Calculated properties

Formula & Space group & Case & Functional & Result & experiment \\
\hline
InNiSb & F-43m & - & HSE & N(E) within ~0.2 eV of EF 0.280 states/eV per atom; avg. Fermi velocity vF 8.912 10⁵ m/s & - \\
IrAg3 & Cmmm & - & HSE & N(E) within ~0.2 eV of EF 0.465 states/eV per atom; avg. Fermi velocity vF 4.941 10⁵ m/s & - \\
MgAuZn2 & I4/mmm & - & GGA-PBEsol & N(E) within ~0.2 eV of EF 0.206 states/eV per atom; avg. Fermi velocity vF 10.54 10⁵ m/s; G_VRH 35.35 GPa; VRH Young's modulus 94.50 GPa; C11 138.9 GPa; C12 77.29 GPa & - \\
ordered HfTa0.5Nb0.5C2 & P2/m & - & optB86b-vdW & N(E) within ~0.2 eV of EF 0.312 states/eV per atom & - \\
LaPdIn2Si & Imm2 & - & LDA & N(E) within ~0.2 eV of EF 0.255 states/eV per atom & - \\
Hf3Si2 & P4/mbm & -3% biaxial strain in the (110) plane, other dimensions held & GGA-PBEsol & N(E) within ~0.2 eV of EF 0.649 states/eV per atom; strain-induced change in total energy 37.04 meV/atom; mean in-plane normal stress in the tension-positive convention -12.11 GPa & - \\
Zr4Pt2CN & P-3m1 & - & HSE & N(E) within ~0.2 eV of EF 0.576 states/eV per atom; G_VRH 70.32 GPa; VRH Young's modulus 187.2 GPa; C11 250.5 GPa; C12 118.5 GPa; C13 160.3 GPa & - \\
TaVNi6 & Cmmm & +3% uniaxial strain along [100] & LDA & N(E) within ~0.2 eV of EF 0.573 states/eV per atom & - \\
3R-NbS2 & - & +0.75% shear strain between [11-20] and [1-100] & vdW-DF3-opt2 & N(E) within ~0.2 eV of EF 0.935 states/eV per atom; avg. Fermi velocity vF 2.285 10⁵ m/s; strain-induced change in total energy 0.196 meV/atom; σ_shear 0.433 GPa & - \\
Ta6GaSb & Pm-3 & - & r²SCAN & N(E) within ~0.2 eV of EF 1.112 states/eV per atom & - \\
Si5C3Ge2 & I-4m2 & - & MGGAC & N(E) within ~0.2 eV of EF 0.155 states/eV per atom & - \\
Fe3Al & Fm-3m & +2% biaxial strain in the (001) plane, other dimensions held & GGA-PBEsol & N(E) within ~0.2 eV of EF 0.906 states/eV per atom; avg. Fermi velocity vF 2.466 10⁵ m/s; spin polarisation in the vicinity of the Fermi level -46.28 %; maximum atom-resolved spin moment 2.409 μ_B; strain-induced change in total energy 10.23 meV/atom; mean in-plane normal stress in the tension-positive convention 7.193 GPa & unstrained Fe3Al (Fm-3m): ordered moment = 2.18 μB (for Fe, the larger of two Fe sites' moments) \\
Pt3Cd & Pm-3m & on the lattice of Pt3Ag & HISS & N(E) within ~0.2 eV of EF 0.721 states/eV per atom & - \\
AgScZr2 & P4mm & - & AM05 & N(E) within ~0.2 eV of EF 1.136 states/eV per atom; avg. Fermi velocity vF 2.292 10⁵ m/s & - \\
CaYZn4 & Immm & - & HSE & N(E) within ~0.2 eV of EF 0.433 states/eV per atom & - \\
TaCo2Al & Fm-3m & - & WC & N(E) within ~0.2 eV of EF 0.381 states/eV per atom; avg. Fermi velocity vF 3.150 10⁵ m/s; spin polarisation in the vicinity of the Fermi level 30.62 %; maximum atom-resolved spin moment 0.992 μ_B & ordered moment = 0.75 μB (for Co) \\